Computed values

AlNO4 [I-4] / PBE+D3 / theoretical bandgap energy 5.69 eV
NaLiSe [F$\bar{4}$3m], (110) surface plane, film 18.4 angstroms in thickness / SCAN (remark: doubtful: the cells may differ in a second way, such as a distortion that only some of them made, so their differences needn't come from the stated change) / theoretical bandgap energy 2.79 eV
rock-salt BaO [Fm-3m], (110) surface, 7.8 Å film / HSE06@PBE / theoretical bandgap energy 2.88 eV [experimental value: bulk BaO (rocksalt, Fm-3m): band gap = 4.0 eV]
Bi2O2Se [I4/mmm], (101) surface, 7.5 Å film / PBE+D4 / theoretical bandgap energy 1.72 eV
Y3Al2 [P42/mnm], (100) surface, 4.1 Å film / GGA-PBE / theoretical bandgap energy 0.00 eV
W3Ge2Si4 [Fmm2], (100) surface, 6.9 Å film / GGA-PBEsol / theoretical bandgap energy 0.00 eV
chalcopyrite AgGaS$_{2}$ [I$\bar{4}$2d], (110) surface plane, film 5.9 angstroms in thickness / HSE06@PBE / theoretical bandgap energy 2.69 eV [experimental value: bulk AgGaS2 (chalcopyrite, I-42d): band gap = 2.73 eV (300 K)]
Cs2Pt3S2Se2 [Fmm2], (110) surface, 5.6 Å film / PBE0@PBE (remark: doubtful: the step to a band edge, which was taken from another method's bands, may not hold here) / theoretical bandgap energy 1.77 eV
TaWS2Se2 [Cm], sheet, 2 layers / PBE+D3(BJ) / theoretical bandgap energy 0.00 eV
MoSeTe [R3m], 2D slab, 3 ML / HSE06@PBE / theoretical bandgap energy 0.58 eV
CaMg$_{2}$Sb$_{2}$ [P$\bar{3}$m1], (10$\bar{1}$1) surface plane, film 7.1 angstroms in thickness / HSE / theoretical bandgap energy 1.75 eV
La$_{3}$YO$_{6}$ [P3m1], (11$\bar{2}$0) surface plane, film 5.8 angstroms in thickness / GGA-PBE / theoretical bandgap energy 2.50 eV
TaNb$_{3}$ [Fm$\bar{3}$m], (110) surface plane, film 11.7 angstroms in thickness / DFT-LDA / theoretical bandgap energy 0.00 eV
ZrTiO$_{4}$ [C2], (100) surface plane, film 9.7 angstroms in thickness / GGA-PBE / theoretical bandgap energy 3.01 eV [experimental value: bulk ZrTiO4 (alloy, Pbcn): band gap = 3.65 eV (diffuse reflectance at room temperature)]
vacancy-ordered double perovskite rubidium hexachloroplatinate / GW (G0W0@PBE) / theoretical bandgap energy 4.15 eV
SnSiO$_{4}$ [Cmmm] / HSE06@PBE / theoretical bandgap energy 3.70 eV